InCdTeSe (space group P4/mmm, tetragonal); DFT (PBEsol); calculated band gap 0.00 eV
fersmite (calcium metaniobate), (001) in-plane biaxial strain of +0.75%; DFT (PBE); calculated band gap 3.78 eV
ZrMoN2 (space group P4/mmm, tetragonal); RPBE; calculated band gap 0.00 eV
MgSnO2 (space group P4mm, tetragonal), under 4 GPa pressure; HSE06@PBE; calculated band gap 1.61 eV
CuAu-ordered Ga0.5Al0.5N; HSE06 hybrid DFT; calculated band gap 4.14 eV
yttrium oxyselenide (space group I4/mmm, tetragonal), at the lattice parameters of Sc2O2Se; DFT (PBEsol); calculated band gap 2.45 eV
Sb2SSeI2, sheet, -3% biaxial strain in its plane; HSE06@PBE (remark: doubtful: the step to a band edge, which was taken from another method's bands, may not hold here); calculated band gap 2.40 eV
TaSbO5 (space group I4mm, tetragonal); HSEsol; calculated band gap 3.43 eV
CuCrS2 (space group R3m), +3% biaxial strain in the (0001) plane, other dimensions held; HSE06 hybrid DFT; calculated band gap 1.10 eV; vs measured: CuCrS2 (R3m): band gap = 0.83 eV (nanostructure, UV-vis-NIR absorption)
PZT 50/50 (space group P4mm, tetragonal); GW (G0W0@PBEsol); calculated band gap 3.61 eV
Sn2InAg5 (space group Pmm2, orthorhombic), under 4 GPa pressure; SCAN; calculated band gap 0.00 eV
MgGeO3 (space group R32), at 2 GPa; HSE06@PBE; calculated band gap 4.55 eV; vs measured: MgGeO3 (Pbca) at ambient pressure: optical gap = 5.68 eV (polycrystal, 295 K, diffuse reflectance)
Al2IrLi (space group Fm-3m, cubic); rSCAN; calculated band gap 0.00 eV
InAlNSb (space group P3m1); r2SCAN+D3(BJ); calculated band gap 0.00 eV
AsTaO4 (space group Pnna); RPBE; calculated band gap 2.82 eV
NiRbCsF6 (space group F-43m, cubic); DFT (PBE); calculated band gap 1.76 eV
ordered In0.4Ga0.6As (space group I-4m2, tetragonal); PBE0; calculated band gap 1.43 eV; vs measured: In0.4Ga0.6As (alloy, F-43m): band gap = 0.9 eV (polycrystal, direct, n-type, extrapolated to 0 K, optical absorption)
AlSrSiH (space group P3m1, trigonal); HSE06@PBE; calculated band gap 1.15 eV; vs measured: band gap = 0.63 eV (powder, optical absorption)
PdCoSbAs (space group Pmm2, orthorhombic), (001) in-plane biaxial strain of +2.4%; WC; calculated band gap 0.00 eV
WMoPt2 (space group Pm); revTPSS; calculated band gap 0.00 eV
rutile TiO2 (space group P42/mnm), +0.5% biaxial strain in the (001) plane; GW (G0W0@PBE); calculated band gap 3.17 eV; vs measured: unstrained TiO2 (rutile, P42/mnm): band gap = 3.0 eV
Li8GeO6 (space group R-3, rhombohedral); HSE06 hybrid DFT; calculated band gap 6.02 eV
chalcopyrite silver aluminum telluride; DFT (PBE); calculated band gap 1.04 eV; vs measured: band gap = 2.27 eV (chalcopyrite, direct)
NaTlCl2 (space group R-3m, rhombohedral); HSE06@PBE; calculated band gap 4.09 eV